Formula  Space group  System  Theory  Remark  Result  experiment
boron nitride (BN)  P$\bar{6}$m2, No. 187  atomically thin sheet, 3L  PBE0@PBE  -  theoretical electronic band gap 6.44 eV  BN (P-6m2): optical gap = 5.83 eV (film, 1 layer, UV-vis absorption)
NaNCO  R3m, No. 160  (11$\bar{2}$0) facet, d$_{slab}$ = 8.6 Å  r2SCAN  -  theoretical smallest valence-to-conduction band gap at the same k-point 5.138 eV  -
Mg$_3$Zn$_3$TeSe$_5$  P31m, No. 157  -  r2SCAN  -  a 7.202 Å; lattice parameter c 6.798 Å  -
SnPtSSe$_3$  Pm, No. 6  atomically thin sheet, 2L  PBEsol  -  m$_h$* (harmonic average over directions) 0.416 m_0  -
In3GaSe2S2  Pm  -  r2SCAN+D3(BJ)  -  m$_e$* 0.17 m_0  -
Mo4TeS3Se4  -  sheet  PBEsol  -  m$_e$* 0.69 m_0  -
ZrGeTe  P4/nmm, No. 129  hafnium-for-zirconium substitution, Hf doping level: 12.5%  PBEsol  -  a 3.844 Å; lattice parameter c 8.541 Å; doped-site bond distance d$_{avg}$, averaged over the 9 nearest neighbours 2.924 Å; relative change in volume per atom -0.152 %  -
carborundum (SiC)  Imm2, No. 44  -  PET-OMat-S (machine-learned potential)  -  mean atomic volume 11.0 Å^3/atom  SiC (R3m): volume = 10.33 Å³/atom (diffraction)
Al$_2$NP  P3m1, No. 156  sulfur-for-nitrogen substitution, on 1 of 9 sublattice sites  PBEsol  -  theoretical highest occupied to lowest unoccupied eigenvalue gap 0.000 eV  -
AlGaN2  P3m1  -  PET-OMat-S (machine-learned potential)  doubtful: the cell and its end members may not have kept one structure  mixing energy relative to AlN and GaN in the P63mc structure 7.972 meV/atom  -
α-SnO  P4/nmm  sheet, 4 layers  LDA  -  E$_{vac}$ − E$_{VBM}$ 4.52 eV  SnO (P4/nmm): ionisation energy = 4.65 eV (film, p-type, measured in air, photoelectron spectroscopy in air)
Li$_2$SnN$_2$  P$\bar{3}$m1, No. 164  (10$\bar{1}$1) facet, d$_{slab}$ = 7.6 Å  revTPSS  doubtful: it includes the strain energy of another functional's geometry  γ$_{surf}$ 0.90 J/m²  -
face-centered cubic gold  -  -  LDA  doubtful  density of states N(E) averaged over approximately E$_F$ ± 0.4 eV 0.258 states/eV per atom  -
ZrGa$_2$  Cmmm, No. 65  (010) facet, d$_{slab}$ = 13.0 Å  PBEsol  -  theoretical electronic band gap 0.00 eV  -
HfZrTiGeO$_8$  P222, No. 16  -  MACE-MPA-0 (machine-learned potential)  -  heat of formation -3.03 eV per atom  -
BiSbSeTe$_2$  P2/m, No. 10  -  r2SCAN+D3(BJ)  -  mean atomic volume 32.0 Å^3/atom  -